Relaxed structures from a DFT study of Na on Ge's site in GeO2 (P3121)

They can include metastable forms and reference structures, such as a clean host or a free molecule. Learned potentials proposed many of the starting structures, and made any amorphous part.

A periodic cell (Ge23NaO48, charge +3), relaxed in HSE06 with forces of up to 0.32 eV/Å left:
72
Lattice="-4.9875 -8.6387 0 -9.9751 0 0 0 0 -11.3487" pbc="T T T"
Ge -8.613 -6.203 -11.341
Ge -11.099 -1.961 -11.249
O -7.05 -0.543 -11.177
O -9.325 -4.716 -10.816
O -4.079 -4.535 -10.794
O -1.772 -0.407 -10.819
Na -11.166 -7.42 -10.325
O -8.794 -7.32 -10.002
O -6.324 -3.043 -9.97
O -11.149 -2.922 -9.793
Ge -7.76 -8.623 -9.452
Ge -5.229 -4.306 -9.485
Ge -10.208 -4.309 -9.37
O -14.278 -8.549 -9.291
O -6.115 -5.742 -9.083
O -8.313 -0.534 -9.059
O -3.819 -1.286 -8.983
O -11.232 -5.645 -8.882
O -11.457 -8.322 -8.151
O -9.053 -4.087 -8.085
O -4.335 -3.888 -8.063
O -6.829 -8.196 -8.042
Ge -6.085 -6.686 -7.618
Ge -3.699 -2.341 -7.605
Ge -11.13 -6.705 -7.477
O -2.065 -2.604 -7.07
O -9.477 -6.95 -6.999
O -4.467 -6.914 -7.036
Ge -8.659 -3.277 -6.638
O -6.984 -2.944 -6.628
O -6.954 -5.952 -6.276
O -11.991 -6.035 -6.152
O -4.514 -1.64 -6.23
O -9.55 -1.893 -6.144
Ge -8.531 -6.339 -5.704
Ge -1.266 -1.936 -5.697
Ge -3.654 -6.298 -5.63
Ge -6.051 -1.954 -5.522
O -9.128 -4.606 -5.329
O -1.764 -0.368 -5.167
O -4.183 -4.737 -5.052
O -6.788 -0.438 -5.135
O -13.781 -7.356 -4.258
O -11.365 -3.047 -4.342
O -8.679 -7.251 -4.243
O -5.993 -2.865 -4.021
Ge -10.253 -4.267 -3.879
Ge -7.711 -8.635 -3.769
Ge -7.771 -0.031 -3.754
Ge -5.212 -4.363 -3.725
O -11.069 -5.753 -3.563
O -6.32 -5.599 -3.277
O -3.695 -1.36 -3.273
O -8.753 -1.366 -3.242
O -9.294 -3.964 -2.489
O -11.739 -8.208 -2.408
O -6.753 -8.25 -2.369
O -4.132 -4.028 -2.221
Ge -11.048 -6.656 -2.077
Ge -6.204 -6.683 -1.906
Ge -8.66 -2.451 -1.884
Ge -3.611 -2.277 -1.813
O -4.534 -6.73 -1.407
O -7.047 -2.878 -1.393
O -9.555 -6.962 -1.263
O -2.053 -2.684 -1.205
O -11.991 -5.774 -0.863
Ge -3.681 -5.323 -0.904
O -7.006 -5.958 -0.55
O -4.632 -1.678 -0.573
O -9.488 -1.812 -0.501
Ge -6.247 -2.103 -0.067

A periodic cell (Ge23NaO48, charge +3), relaxed in DD-RSH-CAM with forces of up to 0.51 eV/Å left:
72
Lattice="-4.9875 -8.6387 0 -9.9751 0 0 0 0 -11.3487" pbc="T T T"
Ge -8.64 -6.277 -11.334
Ge -11.088 -1.972 -11.249
O -9.284 -4.787 -10.796
O -4.016 -4.643 -10.792
O -7.054 -0.7 -10.827
O -1.79 -0.467 -10.797
Na -11.475 -7.242 -10.485
O -6.269 -3.209 -10.057
O -8.796 -7.385 -10.021
O -11.035 -2.945 -9.831
Ge -5.162 -4.396 -9.51
Ge -2.791 -0.03 -9.465
Ge -10.14 -4.325 -9.382
O -13.511 -7.707 -9.197
O -6.029 -5.803 -9.075
O -3.798 -1.329 -8.981
O -11.164 -5.64 -8.906
O -12.995 -8.503 -8.395
O -11.63 -8.249 -8.238
O -6.861 -8.212 -8.084
O -9.057 -4.115 -8.065
O -4.316 -3.904 -8.107
Ge -6.145 -6.725 -7.632
Ge -3.711 -2.377 -7.624
Ge -11.195 -6.676 -7.522
O -2.102 -2.609 -7.073
O -9.633 -7.01 -6.927
O -4.651 -6.969 -6.855
Ge -8.663 -3.343 -6.621
O -7.019 -2.986 -6.547
O -7.114 -5.96 -6.411
O -12.132 -6.023 -6.276
O -4.555 -1.72 -6.274
O -9.585 -2.004 -6.136
Ge -8.608 -6.38 -5.732
Ge -1.282 -2.004 -5.713
Ge -3.712 -6.3 -5.606
Ge -6.054 -1.984 -5.52
O -9.152 -4.656 -5.346
O -1.782 -0.469 -5.162
O -6.779 -0.481 -5.148
O -4.213 -4.772 -4.99
O -11.366 -3.127 -4.391
O -8.628 -7.298 -4.293
O -13.679 -7.336 -4.242
O -5.929 -2.839 -4.017
Ge -10.234 -4.291 -3.909
Ge -7.734 -0.042 -3.785
Ge -2.698 -0.022 -3.788
Ge -5.212 -4.337 -3.691
O -10.965 -5.796 -3.598
O -8.711 -1.353 -3.283
O -6.335 -5.526 -3.234
O -3.642 -1.346 -3.211
O -9.297 -3.907 -2.55
O -11.727 -8.21 -2.452
O -6.713 -8.206 -2.452
O -4.142 -4.002 -2.209
Ge -11.042 -6.679 -2.13
Ge -6.227 -6.662 -1.932
Ge -8.686 -2.416 -1.935
Ge -3.615 -2.275 -1.785
O -4.576 -6.662 -1.456
O -7.098 -2.765 -1.391
O -9.619 -6.963 -1.236
O -2.107 -2.703 -1.129
O -12.026 -5.793 -0.988
Ge -3.686 -5.308 -0.957
O -7.066 -6.046 -0.58
O -9.556 -1.764 -0.618
O -4.677 -1.731 -0.585
Ge -6.252 -2.156 -0.041
